formula & space group & case & theory & remark & result & measured \\
\hline
ordered Si$_{0.5}$Ge$_{0.5}$O$_{2}$ & I4$_{1}$md, #109 & uniaxial [001] strain of +2% & HSE06@PBE & - & calculated band gap 4.78 eV & - \\
CuAl$_{7}$ & C2/m, #12 & (001) in-plane biaxial strain of -3.6% & r²SCAN & - & volume per atom 14.7 A^3/atom & - \\
TeSe$_{3}$ & P4/mmm, #123 & - & PET-OMAD-S (machine-learned potential) & - & lowest zone-centre optic mode frequency (negative when imaginary) 64.53 cm^-1 & - \\
ZrWS$_{2}$Se$_{2}$ & Pm, #6 & - & GFN1-xTB (tight binding) & doubtful: it relaxed to a cell whose proportions differ from the given one's by over 8% & lowest zone-centre optic mode frequency (negative when imaginary) 18.82 cm^-1 & - \\
Sn3C2Ge & P3m1 & -3.6% biaxial strain in the (0001) plane & PET-MAD-S 1.6 (machine-learned potential) & - & volume per atom 18.7 A^3/atom & - \\
GaBNAs & P$\bar{6}$m2, #187 & uniaxial [11$\bar{2}$0] strain of +1% & PET-OMAD-S+D3(BJ) (machine-learned potential) & - & E$_{strain}$ 1.622 meV atom⁻¹; uniaxial stress σ (positive in tension) 3.256 GPa & - \\
WCo$_{2}$Al & Fm$\bar{3}$m, #225 & - & MACE-MPA-0 (machine-learned potential) & - & lowest zone-centre optic mode frequency (negative when imaginary) 137.5 cm^-1 & - \\
ordered SnS$_{0.5}$Se$_{0.5}$ & R$\bar{3}$m, #166 & - & MACE-MPA-0 (machine-learned potential) & without LO-TO splitting & highest-frequency Γ mode without LO–TO splitting 181 cm^-1 & - \\
Ba2LaRuO6 & R-3 & - & MACE-MPA-0 (machine-learned potential) & not the ground state & c$_{44}$ 40.07 GPa; Poisson's ratio (Voigt–Reuss–Hill average) 0.389; longitudinal wave velocity of the polycrystalline aggregate 5.051 km/s; transverse sound velocity v$_{t}$ of the polycrystalline aggregate 2.152 km/s; Debye temperature (elastic) 286.7 K & - \\
wurtzite ZnSe & P63mc & - & PBE & - & ΔE$_{f}$ -0.70 eV per atom & ZnSe (zincblende, F-43m): formation enthalpy -163.2 kJ/mol (300 K) \\
CsCl-type RuAl & - & (001) in-plane biaxial strain of +3% & PBEsol & - & calculated density 7.801 g/cm^3; average distance from each atom to its closest neighbor 2.608 Å; shortest Ru–neighbor distance in the first coordination shell 2.608 Å; distance from Ru to its farthest first-shell neighbor 2.608 Å; ε$_{⊥}$ (normal to the (001) plane) -2.546 % & unstrained RuAl (B2, Pm-3m): density 7.95 g/cm³ \\
CuMn2BiSe4 & Cm & -1% uniaxial strain along [010] & PBEsol & - & largest atomic spin magnetic moment 3.865 μB; E$_{strain}$ 0.336 meV atom⁻¹; uniaxial stress σ (positive in tension) -0.425 GPa & - \\
In$_{4}$GaAlSb$_{6}$ & Cm, #8 & - & PBEsol+D3 & doubtful: it includes the strain energy of another functional's geometry & ΔE$_{f}$ -0.08 eV per atom & - \\
PtFe3Mn4O12 & P-1 & - & r²SCAN & - & largest atomic spin magnetic moment 4.590 μB & - \\
Mg$_{5}$ZnO$_{6}$ & C2/m, #12 & uniaxial [100] strain of -1.2% & rigid-ion Morse (force field) & - & volume per atom 9.4 A^3/atom & - \\
ordered Si$_{0.5}$Ge$_{0.5}$ & Pmma, #51 & (001) in-plane biaxial strain of -0.5% & Tersoff (force field) & without LO-TO splitting & highest-frequency Γ mode without LO–TO splitting 515 cm^-1 & Si0.5Ge0.5 (diamond-type random alloy, Fd-3m): highest zone-centre phonon 490 cm⁻¹ (film, 300 K, Raman scattering) \\